Mo₃ReS₄Se₄ (#6), +2.4% biaxial strain parallel to (001) by DFT-LDA -> density of states within about 0.4 eV of the Fermi level 0.288 states/eV per atom
lanthanum disilicide (#212) by DFT (PBE) -> density of states within about 0.4 eV of the Fermi level 0.709 states/eV per atom
Mo3ReS7Se (P3m1), +2% biaxial strain in the (0001) plane, other dimensions held by PBE+D3(BJ) (remark: doubtful) -> density of states within about 0.4 eV of the Fermi level 0.266 states/eV per atom, spin polarisation near the Fermi level 18.49 %
O₇Pb₂Sb₂ (#227) by r2SCAN+rVV10 -> density of states within about 0.4 eV of the Fermi level 0.201 states/eV per atom
Sr3TiMoO7 (I4mm) by WC -> density of states within about 0.4 eV of the Fermi level 0.231 states/eV per atom
Se2MoO9 (P-3m1) by BLYP (remark: doubtful) -> density of states within about 0.4 eV of the Fermi level 0.683 states/eV per atom
Ir₃NiSi₈ (#47) by DFT (PBEsol) -> density of states within about 0.4 eV of the Fermi level 0.277 states/eV per atom
Mo₂O₁₂ReW (#44) by r2SCAN meta-GGA -> density of states within about 0.4 eV of the Fermi level 0.133 states/eV per atom
Fe5Pt2Ni4Ag (Pmm2), +0.75% shear strain between [010] and [001] by vdW-DF2 -> density of states within about 0.4 eV of the Fermi level 0.775 states/eV per atom, spin polarisation near the Fermi level -54.10 %, largest spin moment on one atom 2.849 μB
Co₃RuSi₈ (#65) by PBE+rVV10L -> density of states within about 0.4 eV of the Fermi level 0.402 states/eV per atom
AgAs₂CuMn₂ (#6), +1.5% strain along the [100] axis, no transverse cell relaxation by DFT (PBE) -> density of states within about 0.4 eV of the Fermi level 0.450 states/eV per atom, largest spin moment on one atom 3.469 μB, energy relative to the unstrained cell 0.901 meV/atom, uniaxial stress, positive in tension 1.491 GPa
Y3Ga8 (Immm), on the lattice of Ca3Ga8 by r2SCAN+rVV10 -> density of states within about 0.4 eV of the Fermi level 0.286 states/eV per atom
InVTe4 (P-6m2), spins ferromagnetic by PBE+D3(BJ) -> density of states within about 0.4 eV of the Fermi level 0.756 states/eV per atom, spin polarisation near the Fermi level 9.60 %, largest spin moment on one atom 1.417 μB
N₃NbTaZr (#15) by DFT-LDA -> density of states within about 0.4 eV of the Fermi level 0.332 states/eV per atom
ordered Hf₀.₅Zr₀.₅C (#227) by DFT (PBEsol) -> density of states within about 0.4 eV of the Fermi level 0.155 states/eV per atom, energy relative to the R-3m order 0.001 meV/atom
Ge2BiGa3Se8 (C222), on the lattice of Ge2BiSb3Se8 by DFT (PBE) (remark: doubtful) -> density of states within about 0.4 eV of the Fermi level 0.415 states/eV per atom
high-temperature V3O5 (C2/c), -2% biaxial strain in the (001) plane by DFT-LDA -> density of states within about 0.4 eV of the Fermi level 0.715 states/eV per atom, spin polarisation near the Fermi level 56.94 %, largest spin moment on one atom 1.392 μB; vs experimental value: unstrained V3O5 (P2/c): ordered moment = 0.67 μB (for V, 1.5 K, neutron powder diffraction)
cobalt monoaluminide (#166), FM by DFT (PBEsol) -> density of states within about 0.4 eV of the Fermi level 0.930 states/eV per atom, spin polarisation near the Fermi level -36.88 %, largest spin moment on one atom 0.738 μB
Al₂C₃N₃Nb₈ (#164) by DFT (PBE) -> density of states within about 0.4 eV of the Fermi level 0.413 states/eV per atom
Pt4Bi7Sb (R3) by r2SCAN meta-GGA -> density of states within about 0.4 eV of the Fermi level 0.295 states/eV per atom
ordered Hf₀.₂₅Zr₀.₂₅Ti₀.₅Se₂ (#156) by DFT-LDA -> density of states within about 0.4 eV of the Fermi level 0.309 states/eV per atom
B₂N₃Sb (#187) by rev-vdW-DF2 -> density of states within about 0.4 eV of the Fermi level 0.203 states/eV per atom
CMo₄N₃Ti₈ (#164) by r2SCAN meta-GGA -> density of states within about 0.4 eV of the Fermi level 0.836 states/eV per atom
IrO₇Sr₃Zr (#107) by DFT (PBEsol) (remark: doubtful) -> density of states within about 0.4 eV of the Fermi level 0.306 states/eV per atom, largest spin moment on one atom 0.197 μB